Computed values

cubic CdO (Fm-3m), +1% isotropic strain within the (001) plane
functional: r2SCAN meta-GGA
volume: 13 Å³ per atom
experimental value: unstrained CdO (Fm-3m): volume 12.94 Å³/atom (diffraction)

orthorhombic ZrHf3Se8 (Pmmm)
functional: r2SCAN meta-GGA
volume: 23 Å³ per atom

BaRuNi3O8 (R-3m)
functional: r2SCAN meta-GGA
volume: 14 Å³ per atom

cubic Ga2V12SiGe (Fm-3)
functional: DFT (PBEsol)
volume: 13 Å³ per atom

tetragonal Hf2YN3 (I4/mmm)
functional: r2SCAN meta-GGA
volume: 12 Å³ per atom

orthorhombic HgLi2Br4 (Fmm2)
functional: r2SCAN meta-GGA
volume: 29 Å³ per atom

W5Si3 (I4/mcm), at 6 GPa
functional: DFT (PBEsol)
volume: 14 Å³ per atom

rhombohedral Ni2SSe2 (R-3m)
functional: r2SCAN+rVV10
volume: 16 Å³ per atom

rhombohedral Sn3La4 (R-3)
functional: PET-OMAD-S (machine-learned potential)
remark: doubtful: it relaxed to a cell whose proportions differ from the given one's by over 8%
volume: 31 Å³ per atom

Cs4Ca2Cl4IBr3 (Amm2), -1% uniaxial strain along [010]
functional: HSE06 hybrid DFT
volume: 39 Å³ per atom

RuIn3 (P42/mnm), +0.5% uniaxial strain along [100]
functional: HSE06 hybrid DFT
volume: 22 Å³ per atom

Ni8FeCo (Cmmm)
functional: MACE-MPA-0 (machine-learned potential)
volume: 11 Å³ per atom